Calculations on the CaZr2N3 (0001) surface in P-3m1 with DFT (r2SCAN) yield a γ_surf of 1.79 J m-2.
With DFT (r2SCAN), we obtain for OsGaP in Aea2 a modulus of rigidity (G) of 77 GPa and a tensile modulus of 203 GPa.
Calculations on Ga2BiSb2 in P3m1 with DFT (r2SCAN) yield a formation energy ΔE_cp relative to the most competing phases of 24 meV per atom.
With r2SCAN, from the optical spectrum, we obtain for Mg5RhPb in P4/mmm a free-carrier plasma frequency ω_p of 4.98 eV.
With DFT (r2SCAN), we obtain for PtAu4 in I4/m an E_f of 0.03 eV per atom.
Calculations on CaTm5MgS8 in Immm with DFT (PBEsol) yield a modulus of rigidity (G) of 53 GPa and a tensile modulus of 132 GPa.
With hybrid DFT (HSE06), we obtain for NaCoGe2O6 in Cm a calculated lowest direct bandgap of 5.04 eV.
Calculations on LuW2C3 in P6_3/mmc with isotropic Eliashberg theory in r2SCAN yield an isotropic Eliashberg T_c of 5.6 K.
Calculations on MgTe in R-3m with DFT (r2SCAN) yield a bulk modulus K of 50 GPa.
With DFT (r2SCAN), we obtain for NaGeB3 in Pa-3 a density ρ of 3.48 g/cc, a formation energy ΔE_cp relative to the most competing phases of 72 meV per atom and an atomisation energy per atom of 4.77 eV per atom.
Calculations on PtSe in P4_2/mmc with DFT (r2SCAN) yield a magnetization M of 0.00 μ_B/atom.
Calculations on MgB2O4 in I41/acd with DFT (r2SCAN) yield an electronic contribution to the dielectric constant of 2.05, a frequency of the softest optical mode at the Brillouin-zone center of -97 cm⁻¹ and a highest zone-centre vibrational frequency including the LO shift of 1570 cm⁻¹.
Calculations on InGaP2 in P3m1 with DFT (r2SCAN) yield a cell volume per atom of 23.0 Å3/atom.
Calculations on Mg3P8Te3 in P2_1/m with r2SCAN+rVV10 with independent particles and HSE06's gap, at long wavelengths yield an independent-particle birefringence Δn in the long-wavelength limit of 0.439 and a n(0) (IPA) of 2.68.
Calculations on Ra2BaCoO4(O2) in C2/c with r2SCAN+U yield a cell volume per atom of 18.2 Å3/atom.
Calculations on ScTaB4 in Immm with DFT (r2SCAN) yield a cell volume per atom of 9.4 Å3/atom.
With DFT (r2SCAN), we obtain for SrGe2O5 in Cmce a bulk modulus K of 123 GPa.
Calculations on Ba2LaGaSe5 in Ima2 with SCAN yield a magnetization M of 0.00 μ_B/atom.
With DFT (r2SCAN), we obtain for Hf3GeO8 in I-42m a maximum electromechanical coupling coefficient k_t² of 8.9 %, a highest longitudinal piezoelectric charge constant of 65.0 pC/N, a maximum longitudinal piezoelectric constant e_33 of 2.35 C/m², a largest thin-film transverse piezoelectric coefficient e31,f of 6.23 C/m², a maximum piezoelectric voltage constant g_33 of 149.1 mV m/N and a maximum energy harvesting figure of merit e31,f²/ε of 105.3 GPa.
Calculations on Fe2Ga3N5 in Cmc2_1 with DFT (r2SCAN) yield a cell volume per atom of 11.3 Å3/atom.
With Meep, on r2SCAN with the gap of HSE06, we obtain for ScAuSi in F-43m a WGP extinction ratio at 365 nm of 41.7 dB and a wire-grid transmittance T at λ = 365 nm of 63 %.
With r2SCAN+U with independent particles and r2SCAN+U's gap, we obtain for hematite (Fe2O3) (gap: own, wavelength: 310, thickness: 200) a spread in the absorption edge across light polarizations of 0.01 eV, a linear absorption coefficient at a wavelength of 310 nm of 54.79 per μm, a theoretical maximum solar cell efficiency for a film 200 nm thick of 12.0 % and a high-frequency dielectric constant ε_∞ in the independent-particle approximation of 6.39. In experiments on Fe2O3 (R-3c), the electronic permittivity is 7 (single crystal, in the basal plane, infrared reflectivity).
Calculations on Li3Mg2ZnAs3 in Imm2 with a fit to the RPA's screening (on r2SCAN's bands) yield a screening parameter of 1.15 Å⁻¹.
Calculations on Cu3Au3Ta2Se8 in R3m with hybrid DFT (HSE06) yield a cell volume per atom of 30.6 Å3/atom.